Calculated properties

1. AuCd-type MoIr, +2% biaxial strain in the (001) plane: HSE06 hybrid DFT mean atomic volume 14.9 Å^3/atom; vs experiment: unstrained MoIr (Pmma): volume = 14.64 Å³/atom (diffraction)
2. PtAuIn₂ (P3̄m1, trigonal): PET-OMat-S (machine-learned potential) mean atomic volume 22.3 Å^3/atom
3. Al₂S₂Te (I4₁md, tetragonal): DFT (PBEsol) electron band mass 0.37 m₀
4. 2H-tungsten disulfide: r2SCAN+D3(BJ) frequency of the lowest Γ-point optical mode (negative values denote imaginary frequencies) 25.98 1/cm, average lattice thermal conductivity at 300 K 128.7 W m-1 K-1, lattice thermal conductivity perpendicular to the c axis at 300 K 191.3 W m-1 K-1, κph ∥ c at 300 K 3.267 W m-1 K-1; vs experiment: thermal conductivity = 53 W/(m K) (bilayer), thermal conductivity = 124 W/(m K) (in the basal plane, 295 K), thermal conductivity = 2.9 W/(m K) (along c, 295 K, frequency-domain thermoreflectance)